[DD-PBE0] barium indium oxide (Ba2In2O5) (space group Ima2, orthorhombic), Ga-for-In substitution (Ga_In) (6-fold site), 1 of 8 replaced: calculated largest gap near E_F = 2.812 eV, calculated ε(lowest unoccupied) − ε(highest occupied) = 2.812 eV; vs lab value: Ba2In2O5 (Ima2): optical gap = 2.94 eV (at an unstated temperature, by diffuse reflectance spectroscopy, on a polycrystal)
[r2SCAN+D3(BJ)-ATM] GaAl3Sb4 (space group Pmm2, orthorhombic), As-for-Sb substitution (As_Sb) (next to 3 Al and 1 Ga), 1 of 16 replaced: calculated largest gap near E_F = 1.156 eV, calculated ε(lowest unoccupied) − ε(highest occupied) = 1.156 eV
[HSE06] BaSr2ZnF8 (space group P2/m, monoclinic), neutral F vacancy (V_F) (3-fold site), supercell of 36 atoms: calculated largest gap near E_F = 4.882 eV, calculated ε(lowest unoccupied) − ε(highest occupied) = 1.539 eV, total spin moment m_s of the cell = 1 Bohr magnetons, max. atomic spin moment m_s = 0.165 Bohr magnetons
[TPSSh] SrGa2Se2Te2 (space group Cccm, orthorhombic), Sb-for-Se substitution (Sb_Se), 1 of 8 replaced: calculated largest gap near E_F = 0.902 eV, calculated ε(lowest unoccupied) − ε(highest occupied) = 0.902 eV, total spin moment m_s of the cell = 1 Bohr magnetons, max. atomic spin moment m_s = 0.447 Bohr magnetons
[GGA-PBEsol] Ba2CdS3 (space group Pnma, orthorhombic), Sc-for-Ba substitution (Sc_Ba) (10-fold site), 1 of 16 replaced: calculated largest gap near E_F = 2.041 eV, calculated ε(lowest unoccupied) − ε(highest occupied) = 0.000 eV
[HSE06] Pb2Cd2S3Te (space group Pm, monoclinic), neutral Cd vacancy (V_Cd) (next to 3 S and 1 Te), supercell of 32 atoms: calculated largest gap near E_F = 1.633 eV, calculated ε(lowest unoccupied) − ε(highest occupied) = 0.000 eV
[HSE06] Cd2GeSe4 (space group I-42m, tetragonal), neutral Ge on the Cd site (Ge_Cd), supercell of 35 atoms: calculated largest gap near E_F = 1.405 eV, calculated ε(lowest unoccupied) − ε(highest occupied) = 1.405 eV
[DD-r2SCANH] BaAgSF (space group P4/nmm, tetragonal): calculated largest gap near E_F = 3.279 eV, calculated ε(lowest unoccupied) − ε(highest occupied) = 3.279 eV
[HSE06] RbAlC2O6 (space group R-3, rhombohedral): calculated largest gap near E_F = 6.761 eV, calculated ε(lowest unoccupied) − ε(highest occupied) = 6.761 eV
[GW (G₀W₀@r2SCAN)] MgMnBi2S4Br2 (space group C2/m, monoclinic) (remark: not the ground state): calculated largest gap near E_F = 2.252 eV, calculated ε(lowest unoccupied) − ε(highest occupied) = 2.252 eV
[HSE06] Sr2InSbO6 (space group C2/m, monoclinic), neutral O vacancy (V_O) (4-fold site), supercell of 30 atoms: calculated largest gap near E_F = 2.381 eV, calculated ε(lowest unoccupied) − ε(highest occupied) = 2.381 eV; vs lab value: Sr2InSbO6 (P21/c): optical gap = 4.0 eV (roughly, leaving aside a weak absorption at lower energies, at room temperature, by diffuse reflectance, on a powder)
[M06-SX] MgCd7S4Se4 (space group P1, triclinic), Zn-for-Cd substitution (Zn_Cd) (site 2 of 7), 1 of 14 replaced: calculated largest gap near E_F = 2.126 eV, calculated ε(lowest unoccupied) − ε(highest occupied) = 2.126 eV